First-principles data

| Formula | Space group | System | Functional | Remark | Result | measured |
|---|---|---|---|---|---|---|
| TlBi2 | P6/mmm | - | MACE-MPA-0 (machine-learned potential) | - | mean atomic volume 32.3 Å3/atom | - |
| rhombohedral Hf₂Ti₂TaN₅ | R3m | - | SevenNet-0 (machine-learned potential) | - | modulus of rigidity (Hill average) 89.46 GPa; VRH-averaged elastic modulus E 242.8 GPa; elastic stiffness constant C11 391.8 GPa; elastic stiffness constant C12 204.0 GPa; elastic stiffness constant C13 250.6 GPa; elastic stiffness constant C33 354.1 GPa | - |
| Heusler MnNi2Sn | Fm-3m | - | PBE | - | mean atomic volume 13.9 Å3/atom | volume 13.85 Å³/atom (diffraction) |
| rhombohedral BaAl₂HfO₆ | R32 | P = 12 GPa | MACE-MPA-0 (machine-learned potential) | - | mean atomic volume 10.5 Å3/atom | - |
| trigonal Si₄C₃Ge | P3m1 | P = 1.5 GPa | rev-vdW-DF2 | - | average DOS within approximately ±0.2 eV of the Fermi level 0.220 states/eV per atom | - |
| tetragonal WSiC₂ | I4̄2d | - | MACE-MPA-0 (machine-learned potential) | without LO-TO splitting | top zone-centre optical mode 565 cm^-1 | - |
| rock-salt SnTe | Fm-3m | - | PBE | - | mean atomic volume 32.7 Å3/atom | volume 31.11 Å³/atom (diffraction) |
| rhombohedral Li₃Fe₃NbO₈ | R3̄m | - | r2SCAN | doubtful: it includes the strain energy of another functional's geometry | enthalpy of formation -2.02 eV per atom | - |
| Pt2Si3 | P63/mmc | -1.5% biaxial strain in the (0001) plane | PBE | - | calculated bandgap 0.00 eV | - |
| orthorhombic Nb₃W₂Mo₂ | Fmm2 | under biaxial strain of +1.5% in the (001) plane | PET-OMat-S (machine-learned potential) | - | mean atomic volume 17.1 Å3/atom | - |
| tetragonal Zr₂Ni | I4/mcm | under biaxial strain of +1.2% in the (001) plane | EAM (force field) | - | mean atomic volume 18.0 Å3/atom | unstrained Zr2Ni (I4/mcm): volume 18.32 Å³/atom (diffraction) |
| TaWSSe3 | P3m1 | -4.5% uniaxial strain along [11-20] | PBE+D3(BJ) | - | average lateral strain 0.873 % | - |
| CdI2-type FeBr₂ | - | +0.5% strain applied along the [112̄0] axis | LDA | - | mean atomic volume 22.2 Å3/atom | unstrained FeBr2 (P-3m1): volume 25.63 Å³/atom (293 K, diffraction) |
| hexagonal CuFeP | P6̄2m | P = 6 GPa | WC | - | net magnetization 0.58 Bohr magnetons per atom | - |
| monoclinic ZnSiO₃ | Cm | - | PBEsol | - | mean atomic volume 9.9 Å3/atom | ZnSiO3 (C2/c): volume 11.05 Å³/atom (diffraction) |
| trigonal MoNiP₂ | P3̄m1 | - | PBEsol | - | average DOS within approximately ±0.2 eV of the Fermi level 0.268 states/eV per atom | - |